PBEsol on HSE06 bands+SOC predicts that B2AsSb (space group P-4m2) (+2.4% biaxial strain in the (001) plane) (remark: doubtful) has an isotropically averaged electron mobility μ_e at 300 K of 1166 cm² V⁻¹ s⁻¹, an electron mobility at 300 K averaged over directions in the strained plane of 1631 cm² V⁻¹ s⁻¹ and a 300 K electron mobility, perpendicular to the plane of strain of 235.2 cm² V⁻¹ s⁻¹.
PBEsol on HSE06 bands+SOC gives zinc-blende ZnO an isotropically averaged electron mobility μ_e at 300 K of 310.7 cm² V⁻¹ s⁻¹, an electron mobility μ_e in the loading direction at T = 300 K of 310.7 cm² V⁻¹ s⁻¹ and an average μ_e perpendicular to the stress direction at T = 300 K of 310.7 cm² V⁻¹ s⁻¹. Measurements on ZnO (adamantine, P63mc) find an electron mobility of 200 cm²/(V s) (300 K, Hall mobility).
PBEsol on HSE06 bands+SOC gives AlBAs2 (space group P-4m2) (uniaxial strain ∥ [100]: +1%) (remark: doubtful) an isotropically averaged electron mobility μ_e at 300 K of 246.4 cm² V⁻¹ s⁻¹, an electron mobility μ_e in the loading direction at T = 300 K of 452.0 cm² V⁻¹ s⁻¹, an orientation-averaged mobility of holes at 300 K of 714.7 cm² V⁻¹ s⁻¹, a longitudinal hole mobility μ_h (along the stress, T = 300 K) of 279.1 cm² V⁻¹ s⁻¹ and an average hole mobility perpendicular to the stress at 300 K of 932.6 cm² V⁻¹ s⁻¹.
PBEsol on HSE06 bands+SOC gives ZnMgO2 (space group P-6m2) (uniaxial strain ∥ [1-100]: +1%) an isotropically averaged electron mobility μ_e at 300 K of 229.3 cm² V⁻¹ s⁻¹, an electron mobility μ_e in the loading direction at T = 300 K of 241.3 cm² V⁻¹ s⁻¹ and an average μ_e perpendicular to the stress direction at T = 300 K of 223.3 cm² V⁻¹ s⁻¹.
PBEsol on HSE06 bands+SOC predicts that InScN2 (space group R-3m) (ε_biax = +1.2% in the (10-10) plane) has an isotropically averaged electron mobility μ_e at 300 K of 105.5 cm² V⁻¹ s⁻¹, an electron mobility at 300 K averaged over directions in the strained plane of 106.1 cm² V⁻¹ s⁻¹, a 300 K electron mobility, perpendicular to the plane of strain of 104.2 cm² V⁻¹ s⁻¹, an orientation-averaged mobility of holes at 300 K of 168.5 cm² V⁻¹ s⁻¹, a mean mobility of holes parallel to the strained plane at 300 K of 94.75 cm² V⁻¹ s⁻¹ and a μ_h (300 K, perpendicular to the strained plane) of 316.1 cm² V⁻¹ s⁻¹.
PBEsol on HSE06 bands+SOC predicts that YRbS2 (space group R-3m) has an isotropically averaged electron mobility μ_e at 300 K of 34.91 cm² V⁻¹ s⁻¹, an electron mobility in the ab plane at 300 K of 38.26 cm² V⁻¹ s⁻¹, a μ_e along c at 300 K of 28.22 cm² V⁻¹ s⁻¹, an electron mobility at 300 K averaged over directions in the strained plane of 38.26 cm² V⁻¹ s⁻¹ and a 300 K electron mobility, perpendicular to the plane of strain of 28.22 cm² V⁻¹ s⁻¹.
PBEsol on HSE06 bands+SOC gives zinc-blende GaP (space group F-43m) (+1.2% biaxial strain in the (001) plane) an isotropically averaged electron mobility μ_e at 300 K of 463.8 cm² V⁻¹ s⁻¹, an electron mobility at 300 K averaged over directions in the strained plane of 621.1 cm² V⁻¹ s⁻¹, a 300 K electron mobility, perpendicular to the plane of strain of 149.2 cm² V⁻¹ s⁻¹, an orientation-averaged mobility of holes at 300 K of 423.2 cm² V⁻¹ s⁻¹, a mean mobility of holes parallel to the strained plane at 300 K of 369.4 cm² V⁻¹ s⁻¹ and a μ_h (300 K, perpendicular to the strained plane) of 530.9 cm² V⁻¹ s⁻¹. In the lab, unstrained GaP (F-43m) shows an electron mobility of 250 cm²/(V s) (300 K, handbook's upper value for pure samples) and a hole mobility of 150 cm²/(V s) (298 K).
PBEsol on HSE06 bands+SOC predicts that AlInN2 (space group R3m) has an isotropically averaged electron mobility μ_e at 300 K of 1212 cm² V⁻¹ s⁻¹, an electron mobility in the ab plane at 300 K of 1131 cm² V⁻¹ s⁻¹, a μ_e along c at 300 K of 1372 cm² V⁻¹ s⁻¹, an electron mobility at 300 K averaged over directions in the strained plane of 1131 cm² V⁻¹ s⁻¹, a 300 K electron mobility, perpendicular to the plane of strain of 1372 cm² V⁻¹ s⁻¹ and an orientation-averaged mobility of holes at 300 K of 48.77 cm² V⁻¹ s⁻¹.
PBEsol on HSE06 bands+SOC gives zinc-blende CdTe (space group F-43m) an isotropically averaged electron mobility μ_e at 300 K of 1279 cm² V⁻¹ s⁻¹, an electron mobility at 300 K averaged over directions in the strained plane of 1279 cm² V⁻¹ s⁻¹, a 300 K electron mobility, perpendicular to the plane of strain of 1279 cm² V⁻¹ s⁻¹, an orientation-averaged mobility of holes at 300 K of 101.1 cm² V⁻¹ s⁻¹, a mean mobility of holes parallel to the strained plane at 300 K of 101.1 cm² V⁻¹ s⁻¹ and a μ_h (300 K, perpendicular to the strained plane) of 101.1 cm² V⁻¹ s⁻¹. When it is measured, the electron mobility is 1000 cm²/(V s) (zinc blende, approximate) and the hole mobility is 100 cm²/(V s) (zinc blende, approximate).
PBEsol on HSE06 bands+SOC gives AlB3N4 (space group P-43m) (+2.25% shear strain between [110] and [001]) an isotropically averaged electron mobility μ_e at 300 K of 742.0 cm² V⁻¹ s⁻¹ and an orientation-averaged mobility of holes at 300 K of 224.6 cm² V⁻¹ s⁻¹.
PBEsol on HSE06 bands+SOC predicts that CdMgSe2 (space group R-3m) has an isotropically averaged electron mobility μ_e at 300 K of 165.6 cm² V⁻¹ s⁻¹, an electron mobility in the ab plane at 300 K of 163.3 cm² V⁻¹ s⁻¹, a μ_e along c at 300 K of 170.1 cm² V⁻¹ s⁻¹, an orientation-averaged mobility of holes at 300 K of 20.34 cm² V⁻¹ s⁻¹, a basal-plane μ_p at 300 K of 24.48 cm² V⁻¹ s⁻¹ and a 300 K hole mobility along the crystallographic c axis of 12.07 cm² V⁻¹ s⁻¹.
PBEsol on HSE06 bands+SOC gives InP (indium phosphide) (uniaxial strain ∥ [111]: +1%) an isotropically averaged electron mobility μ_e at 300 K of 3796 cm² V⁻¹ s⁻¹, an electron mobility μ_e in the loading direction at T = 300 K of 3891 cm² V⁻¹ s⁻¹, an average μ_e perpendicular to the stress direction at T = 300 K of 3748 cm² V⁻¹ s⁻¹, an orientation-averaged mobility of holes at 300 K of 195.3 cm² V⁻¹ s⁻¹, a longitudinal hole mobility μ_h (along the stress, T = 300 K) of 96.47 cm² V⁻¹ s⁻¹ and an average hole mobility perpendicular to the stress at 300 K of 244.8 cm² V⁻¹ s⁻¹. In the lab, unstrained InP (F-43m) shows a hole mobility of 150 cm²/(V s) (low-field). In the lab, unstrained InP (zincblende, F-43m) shows an electron mobility of 4500 cm²/(V s) (300 K).
PBEsol on HSE06 bands+SOC predicts that O3-RhNaO2 (ε_biax = +3% in the (0001) plane) has an isotropically averaged electron mobility μ_e at 300 K of 35.97 cm² V⁻¹ s⁻¹, an electron mobility at 300 K averaged over directions in the strained plane of 40.79 cm² V⁻¹ s⁻¹ and a 300 K electron mobility, perpendicular to the plane of strain of 26.33 cm² V⁻¹ s⁻¹.
PBEsol on HSE06 bands+SOC predicts that 2H-SnS2 (space group P-3m1) (-1% biaxial strain in the (0001) plane) has an isotropically averaged electron mobility μ_e at 300 K of 73.90 cm² V⁻¹ s⁻¹, an electron mobility at 300 K averaged over directions in the strained plane of 80.47 cm² V⁻¹ s⁻¹, a 300 K electron mobility, perpendicular to the plane of strain of 60.76 cm² V⁻¹ s⁻¹, an orientation-averaged mobility of holes at 300 K of 12.12 cm² V⁻¹ s⁻¹, a mean mobility of holes parallel to the strained plane at 300 K of 7.328 cm² V⁻¹ s⁻¹ and a μ_h (300 K, perpendicular to the strained plane) of 21.72 cm² V⁻¹ s⁻¹. As measured, SnS2 (P-3m1) has an electron mobility of 46 cm²/(V s) (single crystal, 298 K, n-type, vapor transport, annealed 500 C in <1 atm sulfur).
PBEsol on HSE06 bands+SOC gives 2H-zinc sulphide (ε_biax = -2% in the (0001) plane) an isotropically averaged electron mobility μ_e at 300 K of 489.8 cm² V⁻¹ s⁻¹, an electron mobility at 300 K averaged over directions in the strained plane of 461.8 cm² V⁻¹ s⁻¹, a 300 K electron mobility, perpendicular to the plane of strain of 545.6 cm² V⁻¹ s⁻¹, an orientation-averaged mobility of holes at 300 K of 49.25 cm² V⁻¹ s⁻¹, a mean mobility of holes parallel to the strained plane at 300 K of 56.70 cm² V⁻¹ s⁻¹ and a μ_h (300 K, perpendicular to the strained plane) of 34.36 cm² V⁻¹ s⁻¹. Measurements on unstrained ZnS (F-43m) find an electron mobility of 110 cm²/(V s) (295 K). Measurements on unstrained ZnS (β, zincblende, F-43m) find a hole mobility of 10 cm²/(V s).
PBEsol on HSE06 bands+SOC predicts that In2AlN3 (space group I-4m2) has an isotropically averaged electron mobility μ_e at 300 K of 1435 cm² V⁻¹ s⁻¹, an electron mobility in the ab plane at 300 K of 1502 cm² V⁻¹ s⁻¹, a μ_e along c at 300 K of 1303 cm² V⁻¹ s⁻¹, an orientation-averaged mobility of holes at 300 K of 74.31 cm² V⁻¹ s⁻¹, a basal-plane μ_p at 300 K of 76.40 cm² V⁻¹ s⁻¹ and a 300 K hole mobility along the crystallographic c axis of 70.14 cm² V⁻¹ s⁻¹.
PBEsol on HSE06 bands+SOC gives ZnTe (zinc telluride) an isotropically averaged electron mobility μ_e at 300 K of 1431 cm² V⁻¹ s⁻¹, an electron mobility at 300 K averaged over directions in the strained plane of 1431 cm² V⁻¹ s⁻¹, a 300 K electron mobility, perpendicular to the plane of strain of 1431 cm² V⁻¹ s⁻¹, an orientation-averaged mobility of holes at 300 K of 167.0 cm² V⁻¹ s⁻¹, a mean mobility of holes parallel to the strained plane at 300 K of 167.0 cm² V⁻¹ s⁻¹ and a μ_h (300 K, perpendicular to the strained plane) of 167.0 cm² V⁻¹ s⁻¹. Experiment gives it an electron mobility of 340 cm²/(V s) (sphalerite, 298 K) and a hole mobility of 100 cm²/(V s) (298 K).
PBEsol on HSE06 bands+SOC predicts that AlN (aluminum nitride) (ε_biax = +0.5% in the (0001) plane) has an isotropically averaged electron mobility μ_e at 300 K of 780.7 cm² V⁻¹ s⁻¹, an electron mobility at 300 K averaged over directions in the strained plane of 911.2 cm² V⁻¹ s⁻¹, a 300 K electron mobility, perpendicular to the plane of strain of 519.7 cm² V⁻¹ s⁻¹, an orientation-averaged mobility of holes at 300 K of 73.45 cm² V⁻¹ s⁻¹, a mean mobility of holes parallel to the strained plane at 300 K of 29.57 cm² V⁻¹ s⁻¹ and a μ_h (300 K, perpendicular to the strained plane) of 161.2 cm² V⁻¹ s⁻¹. Experiment gives unstrained AlN (P63mc) an electron mobility of 426 cm²/(V s). Experiment gives unstrained AlN (wurtzite, P63mc) a hole mobility of 14 cm²/(V s) (highest value).
PBEsol on HSE06 bands+SOC gives Li2ZrN2 (lithium zirconium nitride) (space group P-3m1) (ε_biax = +0.8% in the (0001) plane) an isotropically averaged electron mobility μ_e at 300 K of 31.88 cm² V⁻¹ s⁻¹, an electron mobility at 300 K averaged over directions in the strained plane of 44.37 cm² V⁻¹ s⁻¹, an orientation-averaged mobility of holes at 300 K of 74.36 cm² V⁻¹ s⁻¹, a mean mobility of holes parallel to the strained plane at 300 K of 98.83 cm² V⁻¹ s⁻¹ and a μ_h (300 K, perpendicular to the strained plane) of 25.41 cm² V⁻¹ s⁻¹.
PBEsol on HSE06 bands+SOC predicts that wurtzite beryllium selenide (remark: doubtful) has an isotropically averaged electron mobility μ_e at 300 K of 586.7 cm² V⁻¹ s⁻¹, an electron mobility in the ab plane at 300 K of 473.0 cm² V⁻¹ s⁻¹, a μ_e along c at 300 K of 814.1 cm² V⁻¹ s⁻¹, an orientation-averaged mobility of holes at 300 K of 374.6 cm² V⁻¹ s⁻¹ and a basal-plane μ_p at 300 K of 463.5 cm² V⁻¹ s⁻¹.
PBEsol on HSE06 bands+SOC predicts that AlBNP (space group R3m) ([1-100]–[0001] shear strain: +4.5%) has an isotropically averaged electron mobility μ_e at 300 K of 516.6 cm² V⁻¹ s⁻¹.
PBEsol on HSE06 bands+SOC gives antifluorite lithium selenide (space group Fm-3m) an isotropically averaged electron mobility μ_e at 300 K of 122.5 cm² V⁻¹ s⁻¹ and an orientation-averaged mobility of holes at 300 K of 29.93 cm² V⁻¹ s⁻¹.
PBEsol on HSE06 bands+SOC predicts that SrMg2N2 (space group P-3m1) (+1.6% biaxial strain in the (0001) plane) has an isotropically averaged electron mobility μ_e at 300 K of 323.3 cm² V⁻¹ s⁻¹, an electron mobility at 300 K averaged over directions in the strained plane of 302.4 cm² V⁻¹ s⁻¹ and a 300 K electron mobility, perpendicular to the plane of strain of 365.0 cm² V⁻¹ s⁻¹.
PBEsol on HSE06 bands+SOC gives GeSiC2 (space group R3m) (ε_biax = +0.8% in the (0001) plane) (remark: doubtful) an isotropically averaged electron mobility μ_e at 300 K of 750.9 cm² V⁻¹ s⁻¹, an electron mobility at 300 K averaged over directions in the strained plane of 660.7 cm² V⁻¹ s⁻¹, a 300 K electron mobility, perpendicular to the plane of strain of 931.1 cm² V⁻¹ s⁻¹, an orientation-averaged mobility of holes at 300 K of 313.0 cm² V⁻¹ s⁻¹, a mean mobility of holes parallel to the strained plane at 300 K of 443.0 cm² V⁻¹ s⁻¹ and a μ_h (300 K, perpendicular to the strained plane) of 53.17 cm² V⁻¹ s⁻¹.
PBEsol on HSE06 bands+SOC predicts that GaAs (gallium arsenide) has an isotropically averaged electron mobility μ_e at 300 K of 9182 cm² V⁻¹ s⁻¹ and an orientation-averaged mobility of holes at 300 K of 399.6 cm² V⁻¹ s⁻¹. As measured, it has an electron mobility of 8800 cm²/(V s) (sphalerite, 298 K) and a hole mobility of 400 cm²/(V s) (low field).
PBEsol on HSE06 bands+SOC gives ZnCdS2 (space group P3m1) an isotropically averaged electron mobility μ_e at 300 K of 376.1 cm² V⁻¹ s⁻¹, an electron mobility in the ab plane at 300 K of 363.4 cm² V⁻¹ s⁻¹, a μ_e along c at 300 K of 401.3 cm² V⁻¹ s⁻¹, an orientation-averaged mobility of holes at 300 K of 27.26 cm² V⁻¹ s⁻¹, a basal-plane μ_p at 300 K of 30.89 cm² V⁻¹ s⁻¹ and a 300 K hole mobility along the crystallographic c axis of 20.00 cm² V⁻¹ s⁻¹.
PBEsol on HSE06 bands+SOC predicts that InN (indium nitride) (ε_biax = -0.8% in the (0001) plane) has an isotropically averaged electron mobility μ_e at 300 K of 4836 cm² V⁻¹ s⁻¹, an electron mobility at 300 K averaged over directions in the strained plane of 4730 cm² V⁻¹ s⁻¹, a 300 K electron mobility, perpendicular to the plane of strain of 5048 cm² V⁻¹ s⁻¹, an orientation-averaged mobility of holes at 300 K of 58.98 cm² V⁻¹ s⁻¹ and a mean mobility of holes parallel to the strained plane at 300 K of 65.23 cm² V⁻¹ s⁻¹. Experiment gives InN (wurtzite, P63mc) an electron mobility of 3200 cm²/(V s) (298 K, low doping). Experiment gives unstrained InN (wurtzite, P63mc) a hole mobility of 30 cm²/(V s) (300 K).
PBEsol on HSE06 bands+SOC predicts that AlAs (aluminum arsenide) has an isotropically averaged electron mobility μ_e at 300 K of 465.7 cm² V⁻¹ s⁻¹ and an orientation-averaged mobility of holes at 300 K of 189.3 cm² V⁻¹ s⁻¹. When AlAs (F-43m) is measured, the electron mobility is 294 cm²/(V s) (295 K, Hall mobility) and the hole mobility is 105 cm²/(V s) (300 K).
PBEsol on HSE06 bands+SOC predicts that MgO (magnesium oxide) has an isotropically averaged electron mobility μ_e at 300 K of 296.8 cm² V⁻¹ s⁻¹. Experimentally, it has an electron mobility of 10 cm²/(V s).
PBEsol on HSE06 bands+SOC predicts that antifluorite sodium selenide (space group Fm-3m) has an isotropically averaged electron mobility μ_e at 300 K of 104.5 cm² V⁻¹ s⁻¹, an electron mobility at 300 K averaged over directions in the strained plane of 104.5 cm² V⁻¹ s⁻¹ and a 300 K electron mobility, perpendicular to the plane of strain of 104.5 cm² V⁻¹ s⁻¹.
PBEsol on HSE06 bands+SOC gives zinc-blende CdS (space group F-43m) an isotropically averaged electron mobility μ_e at 300 K of 384.0 cm² V⁻¹ s⁻¹ and an orientation-averaged mobility of holes at 300 K of 29.59 cm² V⁻¹ s⁻¹. Experiment gives it an electron mobility of 20 cm²/(V s) (sphalerite). Experiment gives CdS (wurtzite, P63mc) a hole mobility of 50 cm²/(V s) (300 K).
PBEsol on HSE06 bands+SOC predicts that AlBN2 (space group P3m1) (ε_biax = -1.2% in the (10-10) plane) has an isotropically averaged electron mobility μ_e at 300 K of 132.6 cm² V⁻¹ s⁻¹, an electron mobility at 300 K averaged over directions in the strained plane of 154.5 cm² V⁻¹ s⁻¹ and a 300 K electron mobility, perpendicular to the plane of strain of 88.75 cm² V⁻¹ s⁻¹.